Computed values

Sr$_2$PtH$_6$ in Cmce was studied in vdW-DF2, where its calculated direct gap E$_g$,dir equals 1.545 eV.
Within r2SCAN+D4, a nanosheet of Ag$_2$CdP$_2$S$_6$ in C2/c (number of layers: 2) is found to have a calculated direct gap E$_g$,dir of 2.401 eV. As measured, bulk Ag2CdP2S6 (C2/c) has a band gap of 2.49 eV (298 K, diffuse reflectance).
Within r²SCAN, ordered PbS$_{0.5}$Te$_{0.5}$(001) in C2/m (21.5 Å thick film) is found to have a calculated direct gap E$_g$,dir of 0.742 eV.
Within v2-sregTM, the (010) surface of CsHgBrI2 in P21/m (10.1 Å film) is found to have a calculated direct gap E$_g$,dir of 2.418 eV.
Ge in P43212 was studied in PBEsol, where its calculated direct gap E$_g$,dir equals 0.424 eV.
Within HSE06, MgBe$_2$Zn$_2$S$_5$ in R3m is found to have a calculated direct gap E$_g$,dir of 3.978 eV and a direction-averaged hole mass m$_h$ (harmonic mean) of 0.546 mₑ.
The (010) surface of Lu2S2Te in Immm (10.4 Å film) was studied in r²SCAN, where its calculated direct gap E$_g$,dir equals 2.371 eV.
The (100) surface of Li2SrSnSe4 in I-42m (7.0 Å film) was studied in HSE06, where its calculated direct gap E$_g$,dir equals 3.182 eV.